Formula & Symmetry & Case & Functional & Remark & Result & experiment \\
\hline
trigonal NaLaEuH$_6$ & P3 & - & r²SCAN & - & largest atomic moment 6.61 μB; magnetisation 0.68 T; lead of parallel spins over the best other order 3 meV per magnetic atom & - \\
hexagonal LaNi$_3$B$_2$ & P6/mmm & - & r²SCAN & the magnetic order is undecided & magnetic moment 0.1 μB/atom & - \\
orthorhombic Y$_3$Th$_3$O$_4$Te$_{10}$ & Amm2 & - & r2SCAN+rVV10 & - & formation energy -2.1 eV/atom & - \\
trigonal SrCu$_2$ThTe$_4$ & P$\bar{3}$m1 & - & HSEsol & - & calculated least direct gap 1.06 eV; density 6.67 g/cm³; energy above competing phases 70 meV/atom & - \\
tetragonal Ca$_2$InGa$_2$ & P4/mbm & - & GGA-PBE & - & magnetic moment 0.0 μB/atom & - \\
Fe$_2$CeB$_5$C & Imm2 & - & GGA-PBE & - & density 6.66 g/cm³; energy above competing phases 86 meV/atom; cohesive energy 6.34 eV/atom; states at Fermi level 0.52 per eV per atom & - \\
orthorhombic ZrCoGa & Pnma & - & GGA-PBE & - & formation energy -0.5 eV/atom & - \\
cubic LiTl$_2$WCl$_6$ & Fm$\bar{3}$m & - & r2SCAN+rVV10 & - & volume 24 Å³/atom & - \\
LiMnO2 & P21/c & - & r2SCAN+U & - & largest atomic moment 3.37 μB; magnetisation 0.00 T; lead of parallel spins over the best other order -19 meV per magnetic atom & LiMnO2 (Pmmn): ordered moment = 3.69 μB (for Mn, 11 K, neutron powder diffraction) \\
triclinic Li$_4$FeO$_5$ & P$\bar{1}$ & - & r2SCAN+U & - & density 3.27 g/cm³; energy above competing phases 69 meV/atom & - \\
rhombohedral AsCl$_7$ & R3m & - & r2SCAN+rVV10 & - & density 1.45 g/cm³; energy above competing phases 102 meV/atom; cohesive energy 1.98 eV/atom & - \\
monoclinic Tl$_2$FeSe$_2$ & C2/m & double counting: following, kelvin: 600 & PBEsol+DMFT at 600 K, paramagnetic & - & gap of the paramagnet by DMFT 0.0 eV; paramagnet's largest lasting local moment along one axis by DMFT 3.7 μB; largest instantaneous local moment along one axis by DMFT 3.80 μB & - \\
rutile MgF2 & P42/mnm & - & r²SCAN & - & density 3.18 g/cm³; energy above competing phases -3803 meV/atom; cohesive energy 4.99 eV/atom & density = 3.13 g/cm³ (293 K), cohesive energy = 4.91 eV per atom (heats of formation) \\
tetragonal K$_3$FeF$_6$ & I4/m & - & r2SCAN+U & the magnetic order is undecided & largest atomic moment 4.09 μB; magnetisation 0.35 T; lead of parallel spins over the best other order 0.0 meV per magnetic atom & - \\
orthorhombic FeCo$_3$P$_4$ & Pmc2$_1$ & - & GGA-PBE & - & density 6.48 g/cm³; energy above competing phases -7 meV/atom; cohesive energy 4.86 eV/atom; states at Fermi level 0.43 per eV per atom & - \\
hexagonal Mn$_3$InCr$_2$O$_9$ & P6$_3$cm & - & r²SCAN & - & density 5.54 g/cm³; cohesive energy 5.07 eV/atom & - \\
monoclinic GdBi$_3$O$_6$ & P2$_1$/m & - & r2SCAN+rVV10 & - & volume 16 Å³/atom & - \\
monoclinic RbTl$_4$F$_5$ & C2 & - & PBE0 & - & formation energy -1.9 eV/atom & - \\
monoclinic RbAuSe$_3$ & C2/c & - & r2SCAN+rVV10 & - & density 5.60 g/cm³; cohesive energy 3.01 eV/atom & - \\
monoclinic C$_3$H$_3$N$_3$Cl$_4$ & C2 & - & r2SCAN+D4 & - & formation energy 0.0 eV/atom & - \\
NaAlSbCl7 & Cc & - & GGA-PBE & - & formation energy -1.4 eV/atom & - \\
MnF2 & P-3m1 & - & r2SCAN+U & - & density 3.76 g/cm³; energy above competing phases 105 meV/atom & MnF2 (P42/mnm): density = 3.98 g/cm³ (given as specific gravity) \\
tetragonal EuZn$_2$Ge$_2$ & I4/mmm & - & r²SCAN & - & density 7.28 g/cm³; energy above competing phases 6 meV/atom; cohesive energy 3.02 eV/atom; states at Fermi level 0.29 per eV per atom & - \\
Mg4Ni2PtO8 & Pmmm & - & r2SCAN+U & - & spin polarisation of a current along its best direction 0.0 %; largest altermagnetic splitting 0.00 eV; mean altermagnetic splitting 0.000 eV & - \\
K2NiF4-type K$_2$FeF$_4$ & - & - & r²SCAN & - & largest atomic moment 3.39 μB; magnetisation 0.00 T; lead of parallel spins over the best other order -47 meV per magnetic atom & - \\
rhombohedral K$_2$Y$_2$H$_5$ & R$\bar{3}$m & - & GGA-PBE & - & formation energy -0.4 eV/atom & - \\
Ho4ScO5Br5 & P4/ncc & - & r2SCAN+rVV10 & 4f moments left out & magnetic moment 0.0 μB/atom & - \\
LiCuMn3Se4 & Pccm & - & r²SCAN & - & density 4.48 g/cm³; energy above competing phases 40 meV/atom; cohesive energy 3.66 eV/atom & - \\
cubic Ba$_2$GdUO$_6$ & Fm$\bar{3}$m & - & r2SCAN+U & the magnetic order is undecided & largest atomic moment 6.82 μB; magnetisation 0.55 T; lead of parallel spins over the best other order 0.0 meV per magnetic atom & - \\
MnFeAl4 & F222 & - & r²SCAN & - & volume 14 Å³/atom & - \\
hexagonal Li2O2 & P63/mmc & - & r²SCAN & - & bulk modulus 81 GPa & bulk modulus = 94.77 GPa (powder, synchrotron XRD in a diamond anvil cell to 57 GPa) \\
orthorhombic VMnBC & Cmcm & - & r²SCAN & - & formation energy -0.5 eV/atom & - \\